PBE+D3(BJ) gives AgSbS3 (space group C2/m) (remark: doubtful: it relaxed to a cell whose proportions differ from the given one's by over 8%) a mean atomic volume of 23 Å³ per atom. PET-MAD-S 1.6 (machine-learned potential) predicts that Al2PAs (space group P3m1) has a mean atomic volume of 22 Å³ per atom. PET-OMat-S+D3(BJ) (machine-learned potential) predicts that platinum sulfide (PtS2) (space group P-3m1, trigonal) has a mean atomic volume of 17 Å³ per atom. Experimentally, PtS2 (P-3m1) has a volume of 18.26 Å³/atom (diffraction). PBEsol predicts that Te (space group P4/mmm, tetragonal) has a mean atomic volume of 31 Å³ per atom. In the lab, Te (P3121) shows a volume of 34.00 Å³/atom (diffraction). r2SCAN gives KNaH2SeS (space group Pm, monoclinic) a mean atomic volume of 22 Å³ per atom. r2SCAN predicts that ilmenite-type MgSnO3 has a mean atomic volume of 11 Å³ per atom. r2SCAN predicts that In3Al2GaN6 (space group C2/m) has a mean atomic volume of 11 Å³ per atom. rigid-ion Morse (force field) gives Sr4Zr3SnO12 (space group P4/m) a mean atomic volume of 14 Å³ per atom. SevenNet-l3i5 (machine-learned potential) predicts that rock-salt SnSe (space group Fm-3m, cubic) has a mean atomic volume of 28 Å³ per atom. Experiment gives it a volume of 27.27 Å³/atom (diffraction). PBE gives ordered Ba0.5Sr0.5Zr0.5Ti0.5O3 (space group Pmmm, orthorhombic) a mean atomic volume of 14 Å³ per atom. PBEsol predicts that Zn4SnSiGe2N8 (space group P1) has a mean atomic volume of 12 Å³ per atom. PBE gives TiGeSi (space group C2/c) a mean atomic volume of 15 Å³ per atom. PET-OMAD-S+D3(BJ) (machine-learned potential) predicts that indium gallium aluminum nitride (InGaAl4N6) (space group R3, rhombohedral) has a mean atomic volume of 11 Å³ per atom. PET-MAD-S 1.6+D3(BJ) (machine-learned potential) predicts that AlBN2 (space group Cm, monoclinic) has a mean atomic volume of 8 Å³ per atom. PBEsol gives B4As3N (space group P-43m) a mean atomic volume of 11 Å³ per atom. MACE-MPA-0 (machine-learned potential) gives palladium nickel silicide (PdNiSi) (space group P-62m, hexagonal) a mean atomic volume of 13 Å³ per atom. PBEsol predicts that ordered ScIn0.5Ga0.5Si2O7 (space group C2, monoclinic) has a mean atomic volume of 11 Å³ per atom. PET-OMat-S+D3(BJ) (machine-learned potential) gives 3C-SiC a mean atomic volume of 10 Å³ per atom. Measurements on it find a volume of 10.35 Å³/atom (diffraction). PBE gives iron cobalt silicide (FeCoSi4) (space group R-3m, rhombohedral) a mean atomic volume of 13 Å³ per atom. PET-OMat-S (machine-learned potential) predicts that ordered Cd0.5Mg0.5S0.5Se0.5 (space group Pmm2, orthorhombic) has a mean atomic volume of 26 Å³ per atom. PET-OMat-S+D3(BJ) (machine-learned potential) gives ordered MgSn0.5Ge0.5N2 (space group Pc, monoclinic) a mean atomic volume of 13 Å³ per atom. RPBE gives t-HfO2 a mean atomic volume of 12 Å³ per atom. When HfO2 (P21/c) is measured, the volume is 11.53 Å³/atom (diffraction). SevenNet-l3i5 (machine-learned potential) predicts that intermetallic ZnAl (space group R-3m, rhombohedral) (remark: doubtful: it relaxed to a cell whose proportions differ from the given one's by over 8%) has a mean atomic volume of 16 Å³ per atom. PBE gives silver bismuth chromium oxide (AgBiCr2O8) (space group I-4, tetragonal) a mean atomic volume of 13 Å³ per atom. When AgBiCr2O8 (I-4) is measured, the volume is 12.94 Å³/atom (diffraction).